{"formula": "alpha-SnS", "sg": "No. 62", "xc": "rev-vdW-DF2", "lattice parameter a [Å]": 11.35, "b-axis lattice constant [Å]": 4.026, "lattice constant c [Å]": 4.316, "ρ [g/cc]": 5.079, "average distance from each atom to its closest neighbor [Å]": 2.648, "mean bond length at the Sn site for 3-fold coordination [Å]": 2.680, "measured": "a = 3.98, b = 4.33, c = 11.18 Å (orthorhombic layered, on the paper's own axes), density = 5.08 g/cm³ (288 to 298 K)"}
{"formula": "GaTe", "case": "sheet, two layers, turned 180°, Te over a hollow", "xc": "PBE+D3(BJ)", "lattice parameter a [Å]": 4.083, "average distance from each atom to its closest neighbor [Å]": 2.562, "thickness excluding van der Waals radii [Å]": 13.22, "interlayer separation d (center to center) [Å]": 8.214}
{"formula": "WSeTe", "case": "sheet, two layers, turned 180°, Te over W", "xc": "PBE+D3(BJ)", "lattice parameter a [Å]": 3.392, "average distance from each atom to its closest neighbor [Å]": 2.606, "thickness excluding van der Waals radii [Å]": 10.16, "interlayer separation d (center to center) [Å]": 6.642}